Computed values

Calculations on AlCaF6Li (LiCAF) with DFT-HSE06 yield an elastic modulus C33 of 110 GPa, an elastic modulus C44 of 49.9 GPa and an elastic modulus C66 of 38.2 GPa.

With rVV10, we obtain for CoSb2O6 [P42/mnm] a volume of 11.9 Å³/atom. Experiment gives CoSb2O6 (P42/mnm) a volume of 11.14 Å³/atom (diffraction).

Calculations on GdPt [No. 62] with BEEF-vdW yield a heat of formation of -1.22 eV/atom. Experimentally, GdPt (Pnma) has a formation enthalpy of -218.6 kJ/mol (powder, direct synthesis calorimetry).

Calculations on In(OH)3 [R-3] (on the r2SCAN structure) with evGW0 yield a calculated smallest valence-to-conduction band separation at the same k-point of 6.09 eV. When In(OH)3 (cubic, Im-3) is measured, the band gap is 4.99 eV (powder, UV-vis diffuse reflectance).

Calculations on half-Heusler HfPdSn [No. 216] with r2SCAN+rVV10 yield a volume of 20.9 Å³/atom. Experimentally, it has a volume of 20.83 Å³/atom (diffraction).

Calculations on spinel Cr2O4Zn with vdW-DF-cx yield an isotropic shear modulus of 60.3 GPa, an isotropic modulus of elasticity E of 164 GPa, a polycrystalline Poisson's ratio ν of 0.357, an elastic modulus C11 of 258 GPa, an elastic modulus C12 of 158 GPa and an elastic modulus C13 of 158 GPa.

With r2SCAN+rVV10, we obtain for FeB-type SiTi [No. 62] a cell length a of 6.492 Å, a unit cell dimension b of 3.626 Å and a length of lattice vector c of 4.982 Å. Measurements on it find a = 6.55, b = 3.64, c = 4.99 Å (published cell of synthetic SiTi, on the paper's own axes).

With rVV10, we obtain for AsSe2Tl [No. 14] a heat of formation of -0.23 eV/atom.

Calculations on CoPS3 [C2/m] with DFT-r2SCAN yield a cell length a of 5.899 Å, a unit cell dimension b of 10.254 Å, a length of lattice vector c of 6.868 Å and a lattice angle β of 106.94 deg. In the lab, CoPS3 (C2/m) shows a = 5.897, b = 10.216, c = 6.664 Å (monoclinic layered, single crystal, 250 K, single-crystal neutron diffraction, on the paper's own axes).

With MS2, we obtain for NaP2S6Sm [No. 14] a heat of formation of -1.02 eV/atom.

Calculations on AgBiCl6Cs2 double perovskite [No. 225] with BEEF-vdW yield a calculated electronic band gap of 2.12 eV. When it is measured, the band gap is 2.77 eV (cubic double perovskite, powder, optical absorption).

Calculations on BH4Na [No. 137] with HSEsol yield a heat of formation of -0.36 eV/atom. Experimentally, BH4Na (Fm-3m) has a formation enthalpy of -188.6 kJ/mol (298 K).

With PBE0, we obtain for cubic Cl6Cs2FeNa (at the r2SCAN+U+rVV10 geometry) a calculated smallest valence-to-conduction band separation at the same k-point of 3.87 eV. Measurements on it find a band gap of 2.07 eV.

Calculations on CaO5SiSn [No. 15] with PBE0 yield a cell length a of 6.717 Å, a unit cell dimension b of 8.883 Å, a length of lattice vector c of 7.192 Å and a lattice angle β of 113.69 deg. In the lab, it shows a = 6.668 Å (X-ray diffraction, on the paper's own axes).

Calculations on carobbiite (FK) with r2SCAN+D3 yield a volume of 18.4 Å³/atom. In the lab, it shows a volume of 19.11 Å³/atom (diffraction).

With DFT-PBE, we obtain for ilmenite BiNaO3 [No. 148] a cell length a of 5.672 Å and a length of lattice vector c of 16.301 Å. Measurements on BiNaO3 (R-3) find a = 5.56, c = 16.02 Å (diffraction).